CdMg$_4$S$_5$ [I$\bar{4}$m2, #119] / PBEsol / bulk modulus 59 GPa
AlB$_3$SbAs$_3$ [Cm, #8] / optB86b-vdW (remark: doubtful: it includes the strain energy of another functional's geometry) / energy of formation 0.17 eV/atom
NaAgS [F-43m] / PBEsol (remark: doubtful: the gap is so narrow that the bands may be inverted) / mean electron mass 0.05 m_e
Ge5SSe3Te [R3m] / PBEsol / volume 22.2 Å³/atom
PdRh$_2$Hf [P4/mmm, #123] / r2SCAN / energy of formation -0.77 eV/atom
Al$_2$FeMn [Fm$\bar{3}$m, #225] / HSE06 / energy of formation -0.10 eV/atom
Zn$_3$SeTe$_2$ [P6$_3$mc, #186] / PET-MAD-S 1.6 (machine-learned potential) / shear modulus (Hill average) 25.64 GPa / Young's modulus (Hill average) 65.80 GPa / elastic constant C11 86.18 GPa / elastic constant C12 35.15 GPa / elastic constant C13 27.48 GPa / elastic constant C33 102.8 GPa
WPd3 [P63/mmc] / PBEsol / volume 14.6 Å³/atom
In$_2$Pd$_3$ [P$\bar{3}$m1, #164] / MACE-MPA-0 (machine-learned potential) / lowest optical phonon at the zone centre (negative if imaginary) 59.72 cm⁻¹
GeBi$_2$Se$_4$ [R$\bar{3}$m, #166], 1.5 GPa / LDA / volume 24.8 Å³/atom
Cs3SeO4F [P-43m], on the lattice of Cs3TeO4F / HSE06 (remark: doubtful: two programs disagree under PBEsol; without LO-TO splitting) / top optical phonon 866 cm-1
Cu$_2$CdTi$_6$ [Fmmm, #69] / PBEsol / bulk modulus 124 GPa
AuAg$_3$Se$_2$ [R$\bar{3}$c, #167] / r2SCAN / lowest optical phonon at the zone centre (negative if imaginary) -30.52 cm⁻¹
enargite-type Cu$_3$PS$_4$, +1.6% (001) biaxial strain / HSE06 / calculated smallest direct gap 2.275 eV
Zn$_2$MgSe$_3$ [Pmn2$_1$, #31] / PBEsol / lowest optical phonon at the zone centre (negative if imaginary) 41.64 cm⁻¹ / mean electronic relative permittivity 6.397 / mean lattice thermal conductivity at 300 K 10.66 W/(m K) / mean lattice thermal conductivity at 300 K with a single isotope of each element 11.05 W/(m K) / long-wavelength refractive index (mean over directions) 2.529; vs experiment: Zn2MgSe3 (alloy, P63mc): thermal conductivity = 2.287 W/(m K) (295 K, photopyroelectric calorimetry)
Mg$_4$STe$_3$ [Cm, #8], -2% (001) biaxial strain / PBEsol / lowest optical phonon at the zone centre (negative if imaginary) 35.09 cm⁻¹ / mean electronic relative permittivity 5.420 / long-wavelength refractive index (mean over directions) 2.328